First-principles data

[MACE-MPA-0 (machine-learned potential)] germanium disulfide (I-42d), +2.4% uniaxial strain along [110]: volume = 25.6 Å³/atom [expt.: unstrained GeS2 (I-42d): volume 22.88 Å³/atom (diffraction)]
[DFT (r2SCAN)] Al1 Bi1 O6 Sr2 (I4/m): volume = 12.5 Å³/atom
[evGW0@r2SCAN] tetradymite-type Bi2Te2Se: computed band gap = 0.68 eV [expt.: band gap 0.3 eV (n-type)]
[DFT (r2SCAN)] Ga4 Mn1 Re3 Si4 (I4mm), +1.5% uniaxial strain along [110]: lattice constant a = 4.494 Å, lattice constant c = 15.93 Å, density = 10.38 g/cm³, mean distance to the nearest neighbour = 2.531 Å, shortest distance from Ga to its first shell of neighbours = 2.571 Å, longest distance from Ga to its first shell of neighbours = 3.207 Å
[HSE06+BSE] KICl2 (P63/mmc): binding energy of the lowest direct exciton = 2.486 eV
[hybrid DFT (HSE06)] Ba1 Ge1 Zn1 (P4/nmm): computed band gap = 0.00 eV
[DFT (r2SCAN)] Cr1 F6 Rb1 (R-3), -1.2% biaxial strain in the (0001) plane: lattice constant a = 7.368 Å, lattice constant c = 7.477 Å, density = 3.564 g/cm³, mean distance to the nearest neighbour = 1.910 Å, shortest distance from F to its first shell of neighbours = 1.768 Å, longest distance from F to its first shell of neighbours = 1.768 Å
[B3LYP] aluminum monoxycarbide (I-42d) (remark: doubtful: it includes the strain energy of another functional's geometry): energy relative to the P-4m2 structure = -0.26 meV/atom